Computed values

r2SCAN+SOC predicts that Zr5TiSi4 in P4/m, tetragonal has a formation energy of -0.91 eV per atom.
LDA gives Fe5Pb in P-3m1 (remark: doubtful: it includes the strain energy of another functional's geometry) a formation energy of 0.37 eV per atom.
revTPSS predicts that La3AsS2 in Immm, orthorhombic (remark: doubtful: it includes the strain energy of another functional's geometry) has a formation energy of -2.05 eV per atom.
r2SCAN+rVV10 predicts that SrLaFe2O6 in Fm-3m, cubic has a formation energy of -2.59 eV per atom.
r²SCAN gives SrZn2As2 in I4/mmm, tetragonal a formation energy of -0.74 eV per atom.
r2SCAN+rVV10 gives V5Si in Cmmm, orthorhombic a formation energy of -0.29 eV per atom.
r²SCAN gives TaZr2CN2 in Imm2, orthorhombic a formation energy of -1.45 eV per atom.
GGA-PBEsol predicts that LuInB2O6 in R-3, rhombohedral has a formation energy of -2.64 eV per atom.
TPSS predicts that ZrMo2SiC4 in P3m1, trigonal (remark: doubtful: it includes the strain energy of another functional's geometry) has a formation energy of 0.08 eV per atom.
MACE-MPA-0 (machine-learned potential) gives K2RbNbO4 in I-4, tetragonal a formation energy of -2.26 eV per atom.
GGA-PBEsol predicts that AlGaS5 in I-4 has a formation energy of -0.53 eV per atom.
r²SCAN gives LiBaIrH6 in F-43m a formation energy of -0.58 eV per atom.
r²SCAN gives GdIr3Pt2 in P6/mmm a formation energy of -0.52 eV per atom.
r2SCAN+rVV10 gives CsRb3Ni2O4 in Amm2, orthorhombic a formation energy of -1.32 eV per atom.
r2SCAN+D3(BJ)-ATM predicts that AlIn2GaS2Se4 in P1, triclinic (remark: doubtful: it includes the strain energy of another functional's geometry) has a formation energy of -0.81 eV per atom.
GGA-PBEsol predicts that TiSi3C4 in Pmm2, orthorhombic has a formation energy of -0.14 eV per atom.
GGA-PBEsol gives Ba9TeSe2 in C2/m, monoclinic a formation energy of -0.88 eV per atom.
MACE-MPA-0 (machine-learned potential) predicts that BaSrAl2Ga2O8 in P-3 has a formation energy of -2.79 eV per atom.
PET-MAD-S 1.6 (machine-learned potential) gives Hg2ZnSTe2 in Cm, monoclinic a formation energy of -0.36 eV per atom.
r²SCAN gives GeSb4STe6 in P-3m1, trigonal (remark: doubtful: it includes the strain energy of another functional's geometry) a formation energy of -0.13 eV per atom.
GGA-PBEsol predicts that Cu2ScAlO4 in R-3m (2 + 2 superlattice) has a formation energy of -2.23 eV per atom.
MS-PBEl predicts that CaLaAuGa in F-43m, cubic has a formation energy of -0.67 eV per atom.
PET-OMAD-S+D3(BJ) (machine-learned potential) gives PbZn2Te3 in Imm2, orthorhombic a formation energy of -0.16 eV per atom.
HSE06 gives GdOCl in P4/nmm a formation energy of -2.47 eV per atom. In experiments on GdOCl (P4/nmm), the formation enthalpy is -980.7 kJ/mol (powder, average of published experimental values).